MoTeO5 in Ima2 | evGW0 from r2SCAN | Eg^dir (evGW₀): 4.44 eV
BiF3 in Pmmn | r²SCAN | calculated minimum direct band gap: 5.65 eV
ZnB₂N₂ in #164 | r2SCAN+rVV10 | smallest principal value of ħω_p: 0.02 eV | solar absorptance αs (flat surface): 56 % | quasi-static Q_LSPR (−ε1/ε2) at 633 nm: 0.00 | R(633 nm): 10 %
TlH₃S₂ in #26 | r2SCAN+rVV10 | mean atomic volume: 19.5 Å³ per atom
HgPd₃Th₃ in #148 | GGA-PBE | mean atomic volume: 24.2 Å³ per atom
B1 cesium iodide | r²SCAN | mean atomic volume: 59.0 Å³ per atom [experimental value: CsI (Pm-3m): volume 47.62 Å³/atom (diffraction)]
Mn2FeNi2 in I4/mmm | r²SCAN | net spin moment: 0.00 μ_B/atom
Re₂VTi in #225 | r2SCAN, fully quasi-harmonic | mean linear thermal expansion coefficient at 300 K within the full quasi-harmonic approximation (r2SCAN): 5.5 ppm/K